1. HfTi3O8 (P2), +3% biaxial strain in the (001) plane: PET-OMAD-S+D3(BJ) (machine-learned potential) atomic volume 11 Å^3/atom
2. β-Ti3Au (Pm-3n), -0.8% biaxial strain in the (001) plane: EAM (force field) atomic volume 18 Å^3/atom [expt.: unstrained Ti3Au (Pm-3n): volume = 16.54 Å³/atom (diffraction)]
3. BaSn₃O₄ (#8), at 2 GPa: rev-vdW-DF2 atomic volume 18 Å^3/atom
4. InP (#166): PBE+D3(BJ) atomic volume 26 Å^3/atom [expt.: InP (F-43m): volume = 25.03 Å³/atom (diffraction)]
5. HfP₂S₆ (#43), +1% biaxial strain in the (001) plane: PBEsol atomic volume 27 Å^3/atom
6. TmAg2In (Fm-3m): PET-OMat-S (machine-learned potential) atomic volume 21 Å^3/atom [expt.: volume = 20.24 Å³/atom (diffraction)]
7. TiWN₂ (#164), at 15 GPa: PET-MAD-S 1.6 (machine-learned potential) atomic volume 9 Å^3/atom
8. InAl5Sb6 (Pmm2): PBEsol atomic volume 30 Å^3/atom
9. Sr₂HfTiO₆ (#123): PET-OMat-S (machine-learned potential) atomic volume 13 Å^3/atom
10. RbSr₂AsI₂ (#187): PET-MAD-S 1.6 (machine-learned potential) atomic volume 39 Å^3/atom
11. Zr₃Ta₃Ga₄ (#38), +0.8% biaxial strain in the (001) plane: PBE atomic volume 18 Å^3/atom
12. Hf3Ru3BiAsP (P-6): PBEsol atomic volume 17 Å^3/atom
13. filled skutterudite PrFe₄Sb₁₂: PBE atomic volume 23 Å^3/atom
14. ordered In₀.₅Ga₀.₅N (#115): PBEsol atomic volume 13 Å^3/atom
15. Au3As (Pm-3m): SCAN atomic volume 17 Å^3/atom
16. B1 CdO: PET-MAD-S 1.6 (machine-learned potential) atomic volume 13 Å^3/atom [expt.: volume = 12.94 Å³/atom (diffraction)]
17. rock-salt ZrN (#225), +1.6% biaxial strain in the (001) plane: PBEsol atomic volume 12 Å^3/atom [expt.: unstrained ZrN (Fm-3m): volume = 11.99 Å³/atom (diffraction)]
18. CsCl-type LiF: r2SCAN atomic volume 8 Å^3/atom [expt.: LiF (Fm-3m): volume = 8.17 Å³/atom (diffraction)]
19. PbHgTe2 (P3m1): PET-OMat-S+D3(BJ) (machine-learned potential) atomic volume 38 Å^3/atom
20. Nb₂WMo₂ (#166), -1% biaxial strain in the (0001) plane: PBEsol atomic volume 16 Å^3/atom
21. zinc-blende GaAs (#216), -2% biaxial strain in the (110) plane: GFN1-xTB (tight binding) atomic volume 23 Å^3/atom [expt.: unstrained GaAs (F-43m): volume = 22.59 Å³/atom (diffraction)]
22. MoSeS (P-6m2): PET-MAD-S 1.6+D3(BJ) (machine-learned potential) atomic volume 19 Å^3/atom
23. CaZn2O3 (R3), at 5 GPa: SevenNet-0 (machine-learned potential) atomic volume 13 Å^3/atom
24. Zn₃SSe₂ (#36), -4.5% biaxial strain in the (100) plane: MACE-MPA-0 (machine-learned potential) atomic volume 22 Å^3/atom